DFT results

crystal & space group & system & measured & method & remark & result \\
\hline
lutetium manganese titanium oxide (Lu$_{2}$MnTiO$_{6}$) & P2$_{1}$/c & - & - & r²SCAN+U & - & average volume per atom 11.4 Å³ per atom \\
Zr-Co-Cu compound Zr$_{4}$CoCu & I422 & (2 1 1) face, slab: large & - & the study of adsorption in BEEF-vdW (on RPBE's structures) & - & σ$_{BEEF}$-vdW(ΔE$_{ads}$(H)) 0.08 eV \\
strontium lanthanum iron oxide (Sr$_{2}$LaFe$_{2}$O$_{7}$) & I4/mmm & - & - & r²SCAN+U & the magnetic order is undecided & maximum local magnetic moment 3.73 Bohr magnetons; J$_{s}$ 0.69 T; Fermi-level spin polarization magnitude 100 %; energy gain of the FM state over the most stable alternative spin configuration 0.0 meV per magnetic atom \\
La-Pb-Sn compound La$_{3}$PbSn$_{6}$ & Cmmm & $\mathrm{H_{i}}$ defect & - & DFT (r2SCAN) & - & single-atom hydrogen binding energy in the host -0.26 eV; partial atomic volume of a single added H atom 1.4 Å^3; change in total magnetization of the cell upon insertion of one H atom 0.00 Bohr magnetons \\
U$_{2}$C$_{2}$Se(01-13) surface & P-3m1 & - & - & r²SCAN+rVV10 & - & vacuum work function 3.62 eV \\
fluorite-type cobalt disilicide(1 1 1) surface & Fm-3m & - & - & DFT (r2SCAN) & on (111), N next to Si, H to Co & energy barrier for NH$_{3}$ dissociation from the molecularly adsorbed state (r²SCAN) 0.90 eV; ΔE‡_diss from NH$_{3}$(g) (r²SCAN) 0.13 eV; NH$_{3}$ dissociation TS energy (r2SCAN) 0.133 eV \\
RbCd4As3 & R-3m & - & - & DFT (r2SCAN) & - & net magnetization 0.00 μ_B/atom \\
ordered TiGe$_{0.125}$Si$_{0.875}$(0 0 1) surface & P-1 & - & - & DFT (r2SCAN) & - & surface energy γ 1.87 J/m2 \\
Ba2In2O5 & Ima2 & - & - & the study of doping limits (r²SCAN, against HSE06's band edges) & - & depth of the n-type pinning level below the bottom of the conduction band -0.32 eV; p-type pinning level E$_{pin}$ − E$_{VBM}$ 0.23 eV; minimum of the electron and hole doping limits -0.32 eV \\
MgC2S2O6F6 & R-3 & (0001) surface & - & band alignment in G0W0 (on r²SCAN's bands) & - & quasiparticle ionisation energy (IE) from G_0W_0 10.75 eV; depth of the G0W0 quasiparticle conduction band edge below the vacuum level -0.52 eV \\
B2 HfCo & Pm-3m & - & - & DFT (r2SCAN) & - & maximum local magnetic moment 1.44 Bohr magnetons; J$_{s}$ 0.35 T; Fermi-level spin polarization magnitude 63 %; energy gain of the FM state over the most stable alternative spin configuration 34.1 meV per magnetic atom \\
strontium magnesium zinc oxide (SrMg$_{12}$Zn$_{23}$O$_{36}$) & Cm & - & - & r²SCANh & - & formation energy -2.08 eV per atom \\
RhAsS(1 0 0) surface & P2$_{1}$3 & - & - & r²SCAN+rVV10 & - & E$_{vac}$ − E$_{VBM}$ 5.22 eV \\
monoclinic cerium disilicate & - & - & volume = 14.09 Å³/atom (298 K, diffraction) & DFT (r2SCAN) & - & average volume per atom 14.1 Å³ per atom \\
Sc3AsSe2 & Immm & - & - & HSE06 with spin-orbit coupling & - & calculated energy band gap 0.00 eV \\
indium telluride (In$_{2}$Te) & P-3m1 & (0001) face & - & r²SCAN+rVV10 & - & vacuum work function 5.28 eV \\
La-Au compound La$_{4}$Au & I4/m & - & - & DFT (r2SCAN) & - & crystallographic density D$_{x}$ 7.35 g/cm³; energy relative to competing phases 29 meV per atom; cohesion energy 4.17 eV per atom; density of states at the Fermi level 1.09 per eV per atom \\
NiAsO$_{3}$ & P1 & - & - & r²SCAN+U+rVV10 & - & shear modulus μ 50 GPa; Young's modulus E 130 GPa \\
Sc11Ir4In9 & Cmmm & - & - & r²SCAN+rVV10 & - & crystallographic density D$_{x}$ 7.78 g/cm³; energy relative to competing phases 2 meV per atom; cohesion energy 4.95 eV per atom; density of states at the Fermi level 0.45 per eV per atom \\
Ta4GaC2 & Cmcm & interstitial He & - & DFT (r2SCAN) & - & single-atom helium binding energy in the host -4.16 eV; partial atomic volume of a single added He atom 7.7 Å^3; change in total magnetization of the cell upon insertion of one He atom 0.00 Bohr magnetons \\
Er3CuGe3 & C2/m & (20-1) surface & - & DFT (r2SCAN) & on (20−1), next to Er & energy barrier for CH$_{4}$ dissociation from the molecularly adsorbed state (r²SCAN) 1.25 eV; ΔE‡_diss from CH$_{4}$(g) (r²SCAN) 1.038 eV; adsorption energy ΔE$_{ads}$ of CH$_{4}$ dissociated into neighboring fragments, calculated with r2SCAN -0.02 eV; CH$_{4}$ dissociation TS energy (r2SCAN) 1.04 eV \\
barium gadolinium oxide (BaGdO$_{3}$) & R-3c & (10-17) face & - & r²SCAN+rVV10 & - & surface energy γ 0.95 J/m2 \\
Y-Pt compound YPt$_{5}$ & P6/mmm & (21-30) face & - & DFT (r2SCAN) & - & vacuum work function 4.40 eV \\
Ta-Nb-Pd compound Ta$_{2}$NbPd$_{3}$ & Pmma & (0 1 1) face & - & DFT (r2SCAN) & - & surface energy γ 2.33 J/m2 \\
CuPO$_{3}$ & R-3 & - & - & hybrid DFT (HSE06) & - & calculated energy band gap 3.59 eV \\
GaTaO3 & R-3 & - & - & r²SCAN+rVV10 & - & formation energy -2.35 eV per atom \\
Cu$_{2}$ZnSnTe$_{2}$Se$_{2}$(1 0 0) surface & C2 & - & - & r²SCAN+rVV10 & - & electron affinity (semilocal DFT) 4.50 eV; ionisation potential from a semi-local functional 4.69 eV \\
Mg5Al7O16 & P2/m & - & - & r²SCAN+rVV10 & - & shear modulus μ 87 GPa; Young's modulus E 228 GPa \\
antiperovskite Ca3AuN & - & - & - & r²SCAN+rVV10 & - & net magnetization 0.00 μ_B/atom \\
LaZn3In & Cmme & - & - & r²SCAN+rVV10 & - & crystallographic density D$_{x}$ 7.22 g/cm³; energy relative to competing phases 3 meV per atom; cohesion energy 2.83 eV per atom; density of states at the Fermi level 0.41 per eV per atom \\
InGa3As4 & P-43m & (210) surface & - & r²SCAN+rVV10 & - & surface energy γ 0.97 J/m2 \\
Ag16Sn7WSe16S8 & Pm & - & - & r²SCAN+rVV10 & - & formation energy -0.24 eV per atom \\